| compound | symmetry | theory | theoretical VBM–CBM gap [eV] | expt. |
|---|---|---|---|---|
| Zr₂O₃ (zirconium oxide) | P4̄m2, tetragonal | r²SCAN | 0.00 | - |
| Si3PON5 | P21 | r²SCAN | 5.44 | - |
| KTlRe₂O₈ (potassium thallium rhenium oxide) | Pmn2₁, orthorhombic | HSE06 | 4.98 | - |
| TlInSe₂ (thallium indium selenide) | Fd3̄m, cubic | HSE06 | 0.80 | TlInSe2 (I4/mcm): band gap 1.2 eV (indirect) |
| alpha-Al₂S₃ | - | DD-RSH-CAM | 4.75 | band gap 4.1 eV (α, 300 K) |
| cubic BAs | F4̄3m, cubic | HSE06 | 1.83 | band gap 1.83 eV (zincblende, single crystal, UV-Vis transmission) |
| Nb₂Ta₂CaNa₂O₈ | Amm2, orthorhombic | r²SCAN | 1.54 | - |
| zinc-blende ZnSe | F-43m | HSE06 | 2.42 | band gap 2.8 eV (bulk) |
| SiAsH | R3m, rhombohedral | HSE06+D3 | 2.33 | - |
| Nb₄Zr₂Hf₂AgBa₄Rb₃O₂₄ | Cmm2, orthorhombic | HSE06 | 3.82 | - |
| AlGd₂SbO₇ | Imma, orthorhombic | HSE06 | 4.34 | - |
| rock-salt CdSe | - | r2SCANh | 0.52 | CdSe (hexagonal (α)): band gap 1.7 eV (direct) |
| ordered Mg₀.₅Zn₀.₅Sb₂ | F222, orthorhombic | HSE06 | 0.95 | - |
| scheelite-type VYO₄ | I4₁/a, tetragonal | HSE06 | 4.40 | VYO4 (I41/amd): band gap 3.8 eV |
| ordered Cd₀.₃₇₅Zn₀.₆₂₅Br₂ | C2, monoclinic | HSE06 | 4.07 | - |
| In₂Se₃ (indium selenide) | Cm, monoclinic | HSE06 | 1.20 | In2Se3 (alpha (3R), rhombohedral layered, R3m): band gap 1.25 eV (300 K, scanning tunnelling spectroscopy) |
| BAsO₃ | P2₁2₁2₁, orthorhombic | HSE06+D3 | 5.16 | - |
| AgP₂ (silver phosphide) | P2₁/c, monoclinic | HSE06 | 1.23 | - |
| HgIn2Se4 | P-42m | DD-RSH-CAM with spin-orbit coupling | 1.69 | HgIn2Se4 (I-4): band gap 1.58 eV (experimental column of Table 2) |
| TiSn₄S₆ (titanium tin sulfide) | Cc, monoclinic | DD-RSH-CAM with spin-orbit coupling | 2.27 | - |
| rhombohedral GeTe | - | HSE06 | 0.77 | optical gap 0.8 eV (crystalline, approximate absorption edge, probably Burstein-shifted above the true gap) |
| ordered In₀.₅Ga₀.₅Se | R3m, rhombohedral | HSE06 | 1.27 | - |
| Ca-Mg-Pd compound Ca₂MgPd₆ | Fm3̄m, cubic | r²SCAN | 0.00 | - |
| Y2PtTe2 | R-3m | r²SCAN | 0.00 | - |
| Ta-Nb-Ru compound Ta₂NbRu₃ | Pmma, orthorhombic | r²SCAN | 0.00 | - |
| MoRu₃BeSi₂ (molybdenum ruthenium beryllium silicide) | Pnma, orthorhombic | r²SCAN | 0.00 | - |
| wurtzite AlAs | P6₃mc, hexagonal | HSE06 | 2.40 | AlAs (F-43m): band gap 2.15 eV (300 K) |
| Ag2Pd3Se4 | P21/c | HSE06 | 0.18 | - |
| NaSi3As3 | Pbam | HSE06 | 1.96 | - |
| CoNi2Pt | P4/mmm | r²SCAN | 0.00 | - |
| Re₂IrAl₃Ge₂ (rhenium iridium aluminum germanide) | P4mm, tetragonal | r²SCAN | 0.00 | - |
| Ba₂ZrNbO₆ (barium zirconium niobium oxide) | Fm3̄m, cubic | r²SCAN | 0.00 | - |